Computed values

formula, symmetry, system, method, remark, result, lab value
Al5As2GaN4, P31m, -, PBEsol, -, computed smallest direct gap 0.575 eV, -
AlGa2O6Sc, P4/mmm, -, MACE-MPA-0 (machine-learned potential), without LO-TO splitting, highest zone-center phonon frequency 755 cm⁻¹, -
N2PbTi, P4/nmm, "(100) biaxial strain, ε∥ = -3.6%, ε⊥ = 0", PBEsol, -, "energy relative to the unstrained cell 37.04 meV/atom; mean in-plane stress, positive in tension -12.74 GPa", -
MgAgZn2, Fm-3m, -, PBEsol, -, computed band gap 0.0 eV, -
CGeSiTi, P3m1, -, vdW-DF-cx, -, density of states within about 0.2 eV of the Fermi level 0.131 states/eV per atom, -
Ba3Hf2O9Zr, P4/mmm, -, WC, doubtful: it includes the strain energy of another functional's geometry, formation energy -3.6 eV per atom, -
CaY2CrO6, R-3, -2% biaxial strain in the (0001) plane, PBEsol, -, volume 12 Å³ per atom, -
AlBN2, Cm, -, HSE06@PBE, -, computed band gap 3.7 eV, -
CdPb3SeTe3, Amm2, -, GFN1-xTB (tight binding), without LO-TO splitting, highest zone-center phonon frequency 163 cm⁻¹, -
NbO2, I4_1/amd, biaxially strained by -1.5% in the (110) plane, r2SCAN, -, strain normal to the (110) plane 1.176 %, -
Y2PbSnO6, R32, -, optB88-vdW, -, formation energy -2.6 eV per atom, -
Al2B3GaN6, Cm, uniaxial strain ∥ [100]: -1.5%, PBEsol, -, volume 8 Å³ per atom, -
AlBe, P-6m2, -, PBE, -, density of states within about 0.2 eV of the Fermi level 0.368 states/eV per atom; mean Fermi velocity 12.13 10⁵ m/s, -
Bi2GeSb2Te7, P3m1, -, rVV10, doubtful: the gap is so narrow that the bands may be inverted, mean electron effective mass 0.11 electron masses, -
δ′-NNb, P6_3/mmc, -, optB86b-vdW, -, computed band gap 0.0 eV, "NNb (δ, cubic, Fm-3m): band gap = 0 eV (a metal, no gap)"
Hg3S8Zn5, Pm, -, PET-OMAD-S (machine-learned potential), -, lowest optical phonon at the zone centre (negative if imaginary) 19.87 cm⁻¹, -
GeSi7, P-43m, biaxially strained by -1.5% in the (001) plane, LDA, -, "energy relative to the unstrained cell 4.748 meV/atom; mean in-plane stress, positive in tension -2.609 GPa", -
Te2W, -, two-dimensional structure, HSE06@PBE, "doubtful: the step to a band edge, which was taken from another method's bands, may not hold here", computed smallest direct gap 1.770 eV, -
B5GaN4P2, Amm2, -, r2SCAN+D3(BJ), -, volume 12 Å³ per atom, -
Ge3Si5, Amm2, biaxially strained by -1% in the (100) plane, r2SCAN, -, hole mass (harmonic mean over directions) 0.182 m_e, -
Ga4N2PAs, P3m1, "+2.25% uniaxial strain along [0001], other dimensions held", LDA, -, computed band gap 0.0 eV, -
CTa4, Pm-3m, -, PBE, -, bulk modulus 233 GPa, -
defect chalcopyrite CdIn2Te4, I-4, -, HSE06, -, computed band gap 1.6 eV, band gap = 1.27 eV (optical absorption)
As4Ga3In, R3m, at the lattice parameters of InGa3P4, LDA, -, computed smallest direct gap 0.179 eV, "In0.25Ga0.75As (alloy, F-43m): band gap = 1.18 eV (film, strained on GaAs, optical measurement)"
cubic CaO3Zr, -, -, MACE-MPA-0+D3(BJ) (machine-learned potential), -, volume 14 Å³ per atom, volume = 12.99 Å³/atom (diffraction)
Al4AuPd, R-3m, -, r2SCAN, -, computed band gap 0.0 eV, -
Al5CoCuIrPt2, Pm, -, PBEsol, -, volume 13 Å³ per atom, -
CuTe2Cl, -, "sheet, +3.6% biaxial strain in its plane", PBE, -, "energy relative to the unstrained cell 8.853 meV/atom; mean in-plane stress, positive in tension 0.704 N/m", -
wurtzite AsGa, P6_3mc, -, CHGNet 0.3.0 (machine-learned potential), without LO-TO splitting, highest zone-center phonon frequency 109 cm⁻¹, "AsGa (P63mc): highest zone-centre phonon = 267 cm⁻¹ (nanostructure, Raman scattering at room temperature)"
half-Heusler ScPtSb, F-43m, -, rSCAN, -, computed band gap 0.7 eV, -
Fe4LaSi4Zr, C2/m, -, SevenNet-0 (machine-learned potential), -, bulk modulus 155 GPa, -
CdTe2Zn, Cm, biaxially strained by -1.5% in the (001) plane, GLLB-SC, -, mean electron effective mass 0.09 electron masses, -